Al₃PAs₂ (Imm2), at a pressure of 4 GPa | MN12-SX | computed E_gap 2.15 eV
Zr₂TaNbO₈F₂ (P2) | DFT (LDA) (remark: doubtful: it includes the strain energy of another functional's geometry) | mixing energy relative to ZrNbO₄F and ZrTaO₄F in the P2221 structure 0.497 meV per atom
calcium dioxide (Immm), at a pressure of 2.5 GPa | DFT (r2SCAN) | lowest zone-center optical phonon frequency (negative if imaginary) 245.4 1/cm | lattice thermal conductivity (κ_xx + κ_yy + κ_zz)/3 at room temperature 15.26 W m⁻¹ K⁻¹ | orientation-averaged phonon thermal conductivity at room temperature for isotopically pure material 15.41 W m⁻¹ K⁻¹
L12 TiNi3 (Pm-3m) | DFT (LDA) | formation energy from the elements -0.53 eV/atom [measured: TiNi3 (P63/mmc): formation enthalpy -140.3 kJ/mol]
KCuC₂ (C2/m) | DFT (r2SCAN) | static ε_r 6.2
nitrogen(IV) oxide (Im-3), at a pressure of 2 GPa | r2SCAN+D3(BJ) (remark: without LO-TO splitting) | highest optical phonon frequency at Γ 1810 1/cm [measured: NO2 (Im-3) at ambient pressure: highest zone-centre phonon 1724 cm⁻¹ (Raman)]
LaHfNbO₆ (P-31c), -0.5% (0001) biaxial strain | DFT (r2SCAN) | ε_⊥ (normal to the (0001) plane) 0.624 %
Sc₂ZnGeO₆ (R-3) | DD-RSH-CAM | computed lowest direct band-gap energy E_dir 7.352 eV
TiSn₃O₈ (C222) | hybrid DFT (HSE06) | computed E_gap 4.40 eV
Ti₃Si₄C₇ (R3m) | SevenNet-0 (machine-learned potential) | bulk modulus B 198 GPa
ScAgS₂ (C2) | DFT (PBEsol) | formation energy from the elements -1.27 eV/atom
HgPbSn₂S₃Se (Pm) | DFT (PBEsol) | volumetric mass density 6.941 g/cm³ | avg. NN distance r_NN 2.722 Å | lattice constant a 7.021 Å | b lattice parameter 4.133 Å | c 7.037 Å | β angle of the conventional unit cell 106.1 degrees
YMoO₃ (Pnma), under uniaxial strain of +2.4% in the [001] direction | hybrid DFT (HSE06) (remark: not the ground state) | computed E_gap 1.66 eV
Rb3TeF (Pm-3m), +3% biaxial strain in the (001) plane | rMGGAC | computed lowest direct band-gap energy E_dir 3.215 eV
ordered AlP₀.₅Sb₀.₅ (R3m) | PET-OMAD-S+D3(BJ) (machine-learned potential) | lattice thermal conductivity (κ_xx + κ_yy + κ_zz)/3 at room temperature 24.43 W m⁻¹ K⁻¹ | κ_L (⊥ c, 300 K) 25.89 W m⁻¹ K⁻¹ | c-axis lattice thermal conductivity at room temperature 21.53 W m⁻¹ K⁻¹ | orientation-averaged phonon thermal conductivity at room temperature for isotopically pure material 24.70 W m⁻¹ K⁻¹
GeSi₅ (P3m1), -2.25% (0001) biaxial strain | hybrid DFT (HSE06) | computed lowest direct band-gap energy E_dir 2.334 eV
Hf₂NbN₃ (Immm) | HSE03+SOC | volume per atom 11.3 Å3/atom
HfAuCu (P4/nmm), keeping the HfPdCu lattice | DFT (PBEsol) | DOS within ~0.2 eV of E_F 0.448 states/eV per atom | ħω_p (directional average) 2.941 eV | free-carrier plasma energy in the ab plane 3.335 eV | bare c-axis plasma frequency ω_p,c 1.924 eV | (ρλ)_avg over directions 22.84 10⁻¹⁶ Ω m² | in-plane ρλ product 17.94 10⁻¹⁶ Ω m²
CaZr2SeO8 (Cmmm) | HSE06+BSE | binding energy E_bind of the lowest momentum-direct exciton 0.720 eV | real part of the complex refractive index at 589 nm with excitonic effects 2.105
CsK₂RbAu₂P₂ (Pm), +2% (001) biaxial strain | DFT (PBEsol) | E_strained − E_unstrained 1.444 meV per atom | average in-plane normal stress (+ tensile, − compressive) 0.374 GPa
ordered AlAs₀.₂₅P₀.₇₅ (Amm2) | GFN1-xTB (tight binding) | lowest zone-center optical phonon frequency (negative if imaginary) 68.91 1/cm
magnesium selenate (I-4) | DFT (LDA) | electron band mass 0.65 mₑ
TiPt6Pd (P4/mmm), +2% biaxial strain in the (001) plane, other dimensions held | EAM (force field) | lowest zone-center optical phonon frequency (negative if imaginary) 55.46 1/cm
Ga4Al2BP7 (R3m) | PET-OMAD-S (machine-learned potential) | volume per atom 18.9 Å3/atom
Ba₄PbO₅ (I4), +1% (001) biaxial strain | hybrid DFT (HSE06) | computed E_gap 3.44 eV
MgCd₂S₂Se (I-4m2) | DFT (PBEsol) | lowest zone-center optical phonon frequency (negative if imaginary) 44.82 1/cm | lattice thermal conductivity (κ_xx + κ_yy + κ_zz)/3 at room temperature 6.475 W m⁻¹ K⁻¹ | κ_L (⊥ c, 300 K) 7.191 W m⁻¹ K⁻¹ | orientation-averaged phonon thermal conductivity at room temperature for isotopically pure material 6.633 W m⁻¹ K⁻¹
LiYSSe (R3m) | TASK | electron band mass 0.48 mₑ
PbAg2Se2 (P-3m1) | vdW-DF-C09 | formation energy from the elements -0.20 eV/atom
CsErS₂ (R-3m), -1.2% (0001) biaxial strain | DFT (PBEsol) (remark: doubtful: the gap is so narrow that the bands may be crossed or inverted) | computed E_gap 0.14 eV
ordered In₁.₅Al₀.₅Se₃ (R3), keeping the In₃AlS₆ lattice | DFT (r2SCAN) (remark: without LO-TO splitting) | highest optical phonon frequency at Γ 352 1/cm
RbAuS (P-6m2) | hybrid DFT (HSE06) | computed E_gap 0.00 eV
Cd₂ZnTe₃ (Imm2) | DD-r2SCANH | computed lowest direct band-gap energy E_dir 1.946 eV